First-principles data

When delta-Al3Ni2 in P-3m1 is calculated with PBEsol+DMFT, the maximum dynamically screened moment of a d shell in the paramagnetic state is 0.034 μ_B and the highest instantaneous on-site magnetic moment of the d electrons is 0.937 μ_B.
We ran TM on ScZrSe in P4/nmm, #129 and found that its DOS near E<sub>F</sub> (about ±0.2 eV) is 0.940 states/eV per atom.
When Hf<sub>2</sub>Zr<sub>5</sub>C<sub>3</sub>N<sub>4</sub> in Cm, #8 is calculated with r2SCAN+D3(BJ)+SOC, the DOS near E<sub>F</sub> (about ±0.4 eV) is 0.219 states/eV per atom.
We ran r²SCAN on Ni<sub>In</sub> in zinc blende InN (Ni doping level: 6.25%) and found that its net μ<sub>spin</sub> per cell is 2.926 μ_B and its maximum spin magnetic moment on a single atom is 1.749 μ_B.
When IrPTe(010) in Pmn2<sub>1</sub>, #31 (19.6 Å thick film) is calculated with GGA-PBEsol, the theoretical bandgap is 0.00 eV.
We ran GGA-PBEsol on neutral Va<sub>As</sub> (site 3 of 3) in Ca<sub>2</sub>Pt<sub>3</sub>CuAs<sub>4</sub> in P-4m2, #115 (supercell size: 30 atoms, reference: pure elements) and found that its defect formation energy is 2.56 eV.
We ran DD-RSH-CAM on Pt<sub>Si</sub> in chalcopyrite MgSiAs<sub>2</sub> (1 in every 16 substituted) (remark: doubtful) and found that its theoretical largest energy gap near the Fermi level is 0.722 eV and its theoretical E<sub>LUMO</sub> − E<sub>HOMO</sub> is 0.722 eV. Measurements on undoped MgSiAs2 (I-42d) find a band gap of 1.83 eV.
We ran r2SCAN+rVV10 on Mn<sub>W</sub> in V<sub>6</sub>WGe in Pm-3, #200 (1 in every 4 substituted) and found that its substitutional energy is -0.28 eV.
We ran vdW-DF2 on As<sub>S</sub> (site 1 of 3) in Ti<sub>3</sub>InS<sub>6</sub> in P-3m1, #164 (1 in every 18 substituted) and found that its DOS near E<sub>F</sub> (about ±0.4 eV) is 0.373 states/eV per atom.
We ran GGA-PBEsol on orthorhombic IrRuRh4Ni2Al8 in Imm2 and found that its DOS near E<sub>F</sub> (about ±0.4 eV) is 0.378 states/eV per atom and its RuRh<sub>2</sub>NiAl<sub>4</sub>–IrRh<sub>2</sub>NiAl<sub>4</sub> mixing energy (Amm2 endmembers as reference) is 2.097 meV atom⁻¹.
We ran HSE06 on neutral Co<sub>Ni</sub> in Co<sub>5</sub>Ni<sub>2</sub>Al<sub>7</sub> in C2/m, #12 (calculated in a cell of 28 atoms) and found that its DOS near E<sub>F</sub> (about ±0.4 eV) is 0.285 states/eV per atom, its spin polarization near the Fermi level is 1.10 %, its net μ<sub>spin</sub> per cell is 9.008 μ_B and its maximum spin magnetic moment on a single atom is 1.212 μ_B.
We ran HSE06 on Ga4Al4ON7 in Cm (far pair) (remark: doubtful: it includes the strain energy of another functional's geometry) and found that its E(pair) − E(isolated defects) is 0.166 eV.
When monoclinic La2Y2LuP5 in C2/m is calculated with r²SCAN, the crystal density is 5.306 g cm⁻³, the mean NN distance is 2.848 Å, the a is 12.96 Å, the length of lattice vector b is 5.832 Å, the c is 9.176 Å and the interaxial angle β in the conventional cell is 134.9 degrees.
When RhPt<sub>3</sub>(100) in I4/mmm, #139 (3.9 Å thick film) is calculated with WC, the electron work function is 5.66 eV.
We ran r2SCAN+rVV10+SOC on Te<sub>S</sub> in 2H-GaS (1 in every 16 substituted) and found that its theoretical largest energy gap near the Fermi level is 1.775 eV and its theoretical E<sub>LUMO</sub> − E<sub>HOMO</sub> is 1.775 eV. In the lab, undoped GaS (2H beta layered hexagonal, P63/mmc) shows a band gap of 2.58 eV (300 K, optical absorption).
We ran r²SCAN on Ag<sub>Zn</sub> in ZnGa<sub>2</sub>S<sub>4</sub> in P-42m, #111 (1 in every 4 substituted) and found that its net μ<sub>spin</sub> per cell is 1 μ_B and its maximum spin magnetic moment on a single atom is 0.144 μ_B.